LaNO₅SrTi₂ in Pc
functional: r²SCAN
V/N: 12 Å³ per atom

Mo₂N₃Ti₂ in I4/mmm
functional: r²SCAN
V/N: 11 Å³ per atom

BiCsO₃ in P6₃/mmc
functional: r2SCAN+rVV10
V/N: 21 Å³ per atom

iridium(VI) oxide in P6₃22
functional: r²SCAN
V/N: 10 Å³ per atom

La₃S₇TiZn in P6₃
functional: r²SCAN
V/N: 23 Å³ per atom

elpasolite Cs2NaBiF6 in Fm-3m
functional: r²SCAN
V/N: 19 Å³ per atom
experimental value: volume 19.40 Å³/atom (diffraction)

O₇SnTi₃ in P2₁/m
functional: r2SCANh
V/N: 12 Å³ per atom

Cu₂O₁₁Ta₄ in P2₁/m
functional: r2SCAN+U
V/N: 12 Å³ per atom

Mo2NH2 in Fdd2
functional: r²SCAN
V/N: 8 Å³ per atom

Al₂CGa in P3m1
functional: r²SCAN
V/N: 15 Å³ per atom

Al₂Mg₃N₄ in C2/c
functional: r2SCAN+rVV10
V/N: 11 Å³ per atom

B₂Be₂GdRu in Pbam
functional: r²SCAN
V/N: 11 Å³ per atom

BBeCCaN in Fmmm
functional: r²SCAN
V/N: 11 Å³ per atom

Ag₂BeSiTe₄ in I-42m
functional: HSE06+D3
V/N: 27 Å³ per atom

Cl₄Cs₆F₃₀OReTa₅ in P1
functional: r2SCAN+rVV10
V/N: 19 Å³ per atom

diantimony tritelluride in C2/m
functional: rev-vdW-DF2
V/N: 33 Å³ per atom
experimental value: Sb2Te3 (R-3m): volume 31.97 Å³/atom (302 K, diffraction)